DFT results

MACE-MPA-0 (machine-learned potential) gives GdNaSSe (space group R3m) (+3% (0001) biaxial strain) an elastic strain energy of 12.66 meV/atom and an average in-plane stress (tensile positive) of 2.612 GPa.
DFT (PBEsol) predicts that marcasite-type FeP2 (space group Pnnm) (remark: doubtful) has a harmonic average of the effective mass of holes over crystal directions of 3.295 m₀.
revPBE gives AlFe2Mn (space group R-3m) a net magnetic moment μ of 0.00 μB per atom. When AlFe2Mn (Fm-3m) is measured, the saturation moment per atom is 0.395 μB (magnetization).
DFT (PBEsol) predicts that SnNiAg2 (space group Pm) has a volumetric mass density of 10.01 g cm⁻³, a mean NN distance of 2.692 angstrom, a lattice parameter a of 5.183 angstrom, a b-axis length of 4.442 angstrom, a lattice parameter c of 5.668 angstrom and a β (conventional cell) of 90.09 °.
PBE+D3(BJ) predicts that ZnBa3P2S (space group P4/mmm) (pressurized to 1.5 GPa) has a cell volume per atom of 31.4 Å3/atom.
DFT (r2SCAN) predicts that a sheet of AlSe (+1.5% uniaxial strain along a shortest lattice vector) has an average electron effective mass of 0.34 m₀.
hybrid DFT (HSE06) gives In2SSe2 (space group P-3m1) a calculated band-gap energy of 0.75 eV.
DFT (PBE) gives Ga4AlAs5 (space group I-4) a formation energy of -0.37 eV/atom.
mBJ predicts that chromatite (CrCaO4) (+0.75% (001) biaxial strain) (remark: doubtful) has a harmonic average of the effective mass of holes over crystal directions of 6.293 m₀.
PBE+D3(BJ) gives MoW3S4Se4 (space group Pm) (+1.5% [010] uniaxial strain) a cell volume per atom of 18.8 Å3/atom.
DFT (PBE) gives HgSiBi2 (space group P3m1) (remark: doubtful: it includes the strain energy of another functional's geometry) a formation energy of 0.38 eV/atom.
rev-vdW-DF2 gives TlAuAsCl (space group P3m1) (pressurized to 3 GPa) a volumetric strain of -11.06 %.
DFT (PBEsol) gives MgHgAsBr (space group R3m) a lattice parameter a of 4.442 angstrom, a lattice parameter c of 21.05 angstrom, a volumetric mass density of 5.260 g cm⁻³ and a mean NN distance of 2.567 angstrom.
PBE+D3(BJ) gives Au2Ga2Se3Te (space group P3m1) a formation energy of -0.07 eV/atom.
DFT (PBE) gives ZnO (space group F-43m) a calculated band-gap energy of 0.62 eV. In experiments on it, the band gap is 3.27 eV (zinc blende).
SevenNet-l3i5 (machine-learned potential) predicts that NbSi2C3 (space group Imm2) has a cell volume per atom of 11.6 Å3/atom.
DFT (r2SCAN) gives Ni5Ir2CoSi8 (space group Pm) a cell volume per atom of 12.5 Å3/atom.
DFT (PBE) gives AlGaInN3 (space group Cc) a minimum first-shell coordination distance d_min of Ga of 1.973 angstrom and a distance from Ga to its farthest first-shell neighbor of 1.984 angstrom.
DFT (PBE) predicts that Sn2ZnCdO6 (space group R3) has an average electron effective mass of 0.17 m₀.
optB88-vdW predicts that h-BN (space group P63/mmc) (-1% biaxial strain in the (0001) plane) (remark: doubtful) has a harmonic average of the effective mass of holes over crystal directions of 1.110 m₀.
DFT (r2SCAN) gives VHfO4 (space group P-421m) (remark: doubtful: it includes the strain energy of another functional's geometry) a formation energy of -3.21 eV/atom.
rVV10 predicts that AlScYN3 (space group Amm2) has a calculated band-gap energy of 0.45 eV.
DFT (PBEsol) gives Al4IrPt3 (space group R3) (+1% [0001] uniaxial strain) a cell volume per atom of 14.4 Å3/atom.
GFN1-xTB (tight binding) gives 2H-WSe2 (+1% (0001) biaxial strain) a harmonic average of the effective mass of holes over crystal directions of 0.710 m₀, an elastic strain energy of 2.361 meV/atom and an average in-plane stress (tensile positive) of 1.955 GPa. In experiments on WSe2 (single layer, P63/mmc), the hole mass is 0.54 m_e (monolayer, film, ARPES).